{"formula": "monoclinic Sr2PbO4", "sg": "P2_1/m", "case": "under 4 GPa", "experiment": "Sr2PbO4 (orthorhombic Pbam) at ambient pressure: band gap = 1.75 eV (powder, 300 K, UV-Vis diffuse reflectance)", "xc": "GW (G0W0@r²SCAN)", "theoretical minimum direct band gap [eV]": 3.323}
{"formula": "TiRu2RhAl2", "sg": "Cmmm", "xc": "DFT-HSE06", "V/N [Å^3/atom]": 13.5}
{"formula": "monoclinic In3AlSb2As2", "sg": "C2", "case": "under 1 GPa", "xc": "SevenNet-l3i5 (machine-learned potential)", "minimum optical phonon frequency ω_min at the Γ point (imaginary modes negative) [cm-1]": 45.52}
{"formula": "La2PdSi3", "sg": "Pmm2", "case": "+3% biaxial strain in the (001) plane", "xc": "DFT-PBEsol", "minimum optical phonon frequency ω_min at the Γ point (imaginary modes negative) [cm-1]": 83.30}